First-principles data

We ran r2SCAN0 on a Se substitutional on Te in triclinic SnZnAg2S3Te (P1) (1-in-4 replacement) and found that its calculated maximum gap around the Fermi energy is 1.870 eV and its calculated energy gap between occupied and unoccupied states is 1.870 eV. We ran DD-RSH-CAM on a neutral Pb-on-Te antisite defect in rhombohedral CdPb3Se3Te (R3m) (periodic cell with 32 atoms) (remark: doubtful: the moment doesn't fit the electron count, so bands are partly filled on this k-mesh) and found that its calculated maximum gap around the Fermi energy is 0.272 eV, its calculated energy gap between occupied and unoccupied states is 0.000 eV, its total spin moment m_s of the cell is 0.999 μB and its largest single-site spin moment (m_max) is 0.197 μB. When a P substitutional on Se (site 2 of 4) in rhombohedral Zn7S3Se4 (R3m) (1-in-12 replacement) is calculated with DFT-HSE06 (remark: doubtful: a missing or small moment may come from starting with too little spin, or none), the calculated maximum gap around the Fermi energy is 2.197 eV, the total spin moment m_s of the cell is 0.000 μB and the largest single-site spin moment (m_max) is 0.000 μB. When a neutral Mg-on-Al antisite defect in rhombohedral Al3CrMg2S8 (R-3m) (periodic cell with 28 atoms) is calculated with DFT-HSE06, the calculated maximum gap around the Fermi energy is 2.112 eV, the calculated energy gap between occupied and unoccupied states is 0.000 eV, the total spin moment m_s of the cell is 5 μB and the largest single-site spin moment (m_max) is 2.991 μB. We ran PBE0 on trigonal Sn3HfS3Se5 (P3m1) and found that its calculated maximum gap around the Fermi energy is 1.835 eV and its calculated energy gap between occupied and unoccupied states is 1.835 eV. We ran DFT-HSE06 on orthorhombic AlGa6P7 (Imm2) and found that its calculated maximum gap around the Fermi energy is 2.284 eV and its calculated energy gap between occupied and unoccupied states is 2.284 eV. We ran DFT (LDA) on a Ge substitutional on P (site 3 of 3) in monoclinic Al2In3P3Sb2 (Cm) (1-in-9 replacement) and found that its calculated maximum gap around the Fermi energy is 0.259 eV and its calculated energy gap between occupied and unoccupied states is 0.000 eV. When Sb substituting for Te in Ag2ZnSiTe4 (I-4) (1 in 20) is calculated with DFT-HSE06, the calculated maximum gap around the Fermi energy is 1.250 eV and the calculated energy gap between occupied and unoccupied states is 0.000 eV. We ran DFT-HSE06 on a Lu substitutional on Hf in tetragonal HfSrO3 (I4/mcm) (1-in-6 replacement) and found that its calculated maximum gap around the Fermi energy is 5.064 eV, its calculated energy gap between occupied and unoccupied states is 0.000 eV, its total spin moment m_s of the cell is 1 μB and its largest single-site spin moment (m_max) is 0.264 μB. Measurements on undoped HfSrO3 (cubic perovskite, Pm-3m) find a band gap of 6.1 eV. We ran DFT-PBEsol on Sr substituting for Bi (6-fold site) in BiNbO4 (P-1) (1 in 4) (remark: doubtful: the moment doesn't fit the electron count, so bands are partly filled on this k-mesh) and found that its calculated maximum gap around the Fermi energy is 2.550 eV and its calculated energy gap between occupied and unoccupied states is 0.000 eV. Experimentally, undoped BiNbO4 (P-1) has a band gap of 3.36 eV (powder, diffuse reflectance). We ran DFT-HSE06 on a Ti substitutional on Nb in rhombohedral NbLaBa2O6 (R-3) (1-in-4 replacement) and found that its calculated maximum gap around the Fermi energy is 4.027 eV, its calculated energy gap between occupied and unoccupied states is 0.000 eV, its total spin moment m_s of the cell is 1 μB and its largest single-site spin moment (m_max) is 0.153 μB. When Na2PdSe2 (Cmc21) is calculated with DD-RSH-CAM, the calculated maximum gap around the Fermi energy is 1.981 eV and the calculated energy gap between occupied and unoccupied states is 1.981 eV. When F substituting for O (site 4 of 8) in HfTiGe2O8 (Cm) (1 in 24) is calculated with DFT-r2SCAN, the calculated maximum gap around the Fermi energy is 3.199 eV and the calculated energy gap between occupied and unoccupied states is 0.263 eV. When the neutral Se vacancy in tetragonal Ga2SSe2 (I41md) (periodic cell with 30 atoms) is calculated with DD-r2SCANH, the calculated maximum gap around the Fermi energy is 2.724 eV and the calculated energy gap between occupied and unoccupied states is 2.724 eV. We ran SG4 on Mg3V2O8 (Cmce) and found that its calculated maximum gap around the Fermi energy is 3.301 eV and its calculated energy gap between occupied and unoccupied states is 3.301 eV. Experimentally, it has an optical gap of 3.85 eV (fundamental absorption boundary, optical absorption). When the neutral S vacancy (next to 1 Ag, 1 Y and 2 Zr) in orthorhombic ZrAgYS4 (Imma) (periodic cell with 28 atoms) is calculated with DD-r2SCANH, the calculated maximum gap around the Fermi energy is 1.727 eV and the calculated energy gap between occupied and unoccupied states is 1.727 eV. When a neutral Si-on-Te antisite defect in a sheet of Si2Te (periodic cell with 24 atoms) is calculated with DFT-HSE06, the calculated maximum gap around the Fermi energy is 0.360 eV and the calculated energy gap between occupied and unoccupied states is 0.360 eV. We ran GW (G0W0 from PBEsol) on Se substituting for Te (6-fold site) in BaAgBiTe3 (P21/m) (16.7% Se) and found that its calculated maximum gap around the Fermi energy is 1.493 eV and its calculated energy gap between occupied and unoccupied states is 1.493 eV. We ran DFT-HSE06 on the neutral O vacancy in hexagonal MnKCO3F (P-6c2) (periodic cell with 42 atoms) (remark: not the ground state) and found that its calculated maximum gap around the Fermi energy is 3.934 eV, its calculated energy gap between occupied and unoccupied states is 3.934 eV, its total spin moment m_s of the cell is 30 μB and its largest single-site spin moment (m_max) is 4.413 μB. When a S substitutional on O (next to 2 Ga and 1 Ge) in α-Ga4GeO8 (C2/m) (12.5% S substitution) is calculated with r2SCAN+D3(BJ)-ATM, the calculated maximum gap around the Fermi energy is 0.233 eV and the calculated energy gap between occupied and unoccupied states is 0.233 eV. When a Mg substitutional on Sc (site 1 of 3) in monoclinic In2Sc5N7 (C2/m) (1-in-10 replacement) is calculated with DFT-PBEsol (remark: doubtful: it relaxed to a cell whose proportions differ from the given one's by over 8%), the calculated maximum gap around the Fermi energy is 0.913 eV and the calculated energy gap between occupied and unoccupied states is 0.000 eV. We ran DFT-r2SCAN on a Te substitutional on Se in orthorhombic HgCd3S3Se (Amm2) (1-in-4 replacement) and found that its calculated maximum gap around the Fermi energy is 0.619 eV and its calculated energy gap between occupied and unoccupied states is 0.619 eV. We ran DD-r2SCANH on a neutral P-on-Al antisite (site 2 of 2) in InAl4P2As3 (I-4m2) (30-atom cell) and found that its calculated maximum gap around the Fermi energy is 0.742 eV and its calculated energy gap between occupied and unoccupied states is 0.627 eV. We ran evGW0@PBEsol on Y3Sc2InN6 (P2/m) and found that its calculated maximum gap around the Fermi energy is 1.317 eV and its calculated energy gap between occupied and unoccupied states is 1.317 eV. We ran DFT-HSE06 on a Br substitutional on S in tetragonal Be2SSe (I-42d) (1-in-8 replacement) and found that its calculated maximum gap around the Fermi energy is 3.163 eV and its calculated energy gap between occupied and unoccupied states is 0.000 eV. We ran r2SCAN+D3(BJ) on Mo substituting for Ta in NaBi2TaO6 (R3) (1 in 4) and found that its calculated maximum gap around the Fermi energy is 1.802 eV and its calculated energy gap between occupied and unoccupied states is 0.992 eV. We ran DFT-HSE06 on CuB4O7 (Cmcm) (remark: doubtful) and found that its calculated maximum gap around the Fermi energy is 4.122 eV. We ran DFT-HSE06 on a Bi substitutional on Sn in tetragonal SnGaAgS4 (I-4) (1-in-5 replacement) and found that its calculated maximum gap around the Fermi energy is 1.199 eV, its calculated energy gap between occupied and unoccupied states is 0.792 eV, its total spin moment m_s of the cell is 1 μB and its largest single-site spin moment (m_max) is 0.149 μB. We ran DFT-HSE06 on a neutral Na vacancy in NaCrSe2 (P-3m1) (36-atom cell) and found that its calculated maximum gap around the Fermi energy is 1.092 eV, its total spin moment m_s of the cell is 26 μB and its largest single-site spin moment (m_max) is 3.195 μB. When rhombohedral SnCdTl2Cl6 (R3) is calculated with mBEEF, the calculated maximum gap around the Fermi energy is 2.670 eV and the calculated energy gap between occupied and unoccupied states is 2.670 eV. When a neutral O vacancy in AgNCO (R-3) (24-atom cell) is calculated with r2SCAN50, the calculated maximum gap around the Fermi energy is 7.082 eV and the calculated energy gap between occupied and unoccupied states is 7.082 eV. We ran DD-RSH-CAM on monoclinic Al4BaSeS6 (Pm) (short dopant–dopant distance) and found that its calculated maximum gap around the Fermi energy is 4.628 eV and its calculated energy gap between occupied and unoccupied states is 4.628 eV.